Computed values

double perovskite strontium aluminum niobate, -1% isotropic strain within the (110) plane
functional: DFT (r2SCAN)
total (electronic + ionic) dielectric constant: 24
experiment: unstrained Sr2AlNbO6 (Fm-3m): static permittivity 25 (ceramic, microwave frequency)

monoclinic F2SeTeY2 [No. 12], +1% isotropic strain within the (010) plane
functional: DFT (r2SCAN)
remark: doubtful
total (electronic + ionic) dielectric constant: 19

orthorhombic Ge2HfO8Pb [No. 35]
functional: DFT (PBEsol)
remark: doubtful
total (electronic + ionic) dielectric constant: 23

cubic F6PbTi [No. 225], -3% strain applied along the [001] axis
functional: DFT (PBEsol)
total (electronic + ionic) dielectric constant: 15

tetragonal H2LaO2Y [No. 115], 2:2 superlattice
functional: SG4
total (electronic + ionic) dielectric constant: 17

BeZn3Se4 [P-43m]
functional: r2SCAN+D3(BJ)
total (electronic + ionic) dielectric constant: 9

monoclinic As2CaN4 [No. 9]
functional: DFT (PBEsol)
total (electronic + ionic) dielectric constant: 11

BaSr2S3 [Immm]
functional: DFT (r2SCAN)
total (electronic + ionic) dielectric constant: 12

cubic F6SrTh [No. 225]
functional: r2SCAN+D3(BJ)
total (electronic + ionic) dielectric constant: 5

K3HCl2 [P-3m1], on the lattice of Rb3HCl2
functional: GAM
total (electronic + ionic) dielectric constant: 11

hexagonal LuNaO2 [No. 194], under 6 GPa
functional: DFT (PBEsol)
total (electronic + ionic) dielectric constant: 13

monoclinic AuLaO3 [No. 11]
functional: DFT (r2SCAN)
total (electronic + ionic) dielectric constant: 12

trigonal lutetium fluoride [No. 164]
functional: DFT (PBEsol)
total (electronic + ionic) dielectric constant: 11
experiment: LuF3 (Pnma): static permittivity 9.093 (along a, 295 K, polarized infrared reflectance)

orthorhombic hafnia [No. 31]
functional: DFT (PBEsol)
total (electronic + ionic) dielectric constant: 21
experiment: HfO2 (phase not stated): static permittivity 21 (approximate value)

orthorhombic Cd2Mg2O5Zn [No. 44]
functional: DFT (PBEsol)
remark: doubtful
total (electronic + ionic) dielectric constant: 9

InAl4Sb5 [Imm2], +3% biaxial strain in the (001) plane, other dimensions held
functional: DFT (PBEsol)
remark: doubtful
total (electronic + ionic) dielectric constant: 16